Computed values

Sc3AlB in Pm-3m; PBEsol; atomic volume: 19.5 Å3/atom
rhombohedral InMg5 in #155; r²SCAN; net magnetic moment μ: 0.00 μB per atom
triclinic CdLiBS3 in #1; r²SCAN; E_form: -0.84 eV per atom
tetragonal Sn2CdP2 in #141; r²SCAN; E_form: -0.05 eV per atom
triclinic W3VKO12 in #1; r²SCAN; net magnetic moment μ: 0.00 μB per atom
trigonal TlAs2O6 in #162; r²SCAN; atomic volume: 12.3 Å3/atom
celestine (SrSO4); r²SCAN; atomic volume: 12.8 Å3/atom; vs experimental value: volume = 12.79 Å³/atom (diffraction)
Mg2Si in Pnma; r²SCAN; spectral width of the hyperbolic region: 0.00 eV; CIE 1976 a,b chroma: 5; CIE L*: 80; a* value: 1; CIELAB b*: -5; lowest plasma energy ħω_p over all polarisations: 1.89 eV
orthorhombic Cs2Na3C2N7 in #42; PBEsol; calculated minimum vertical gap between the valence and conduction bands: 2.88 eV
triclinic ordered In0.5Ga0.5S in #2; r²SCAN; conduction-band effective mass: 0.39 m_0
tetragonal scheelite BiVO4 in I41/a; LAK; calculated LAK direct–fundamental gap difference: 0.07 eV
tetragonal Zn2SeBr2 in #115; HSE06+D3; calculated electronic band gap: 3.30 eV
tetragonal PdSr2H4 in #139, temperature: 600, bands: hse06, doping: 20; Boltzmann transport with scattering in proportion to the density of states (r2SCAN's bands fitted to HSE06's, with spin-orbit coupling); thermoelectric power for 10²⁰ electrons/cm³ at 600 K assuming a relaxation time inversely proportional to the density of states: -278 uV/K; p-type Seebeck coefficient S (10²⁰ cm⁻³, 600 K, DOS-proportional scattering): 208 uV/K
orthorhombic ThBC in #63; PBE; net magnetic moment μ: 0.00 μB per atom
monoclinic Zr3Rb4Se14 in #15; HSE06; calculated electronic band gap: 2.11 eV
orthorhombic HfCsF5 in #38; r²SCAN; atomic volume: 18.1 Å3/atom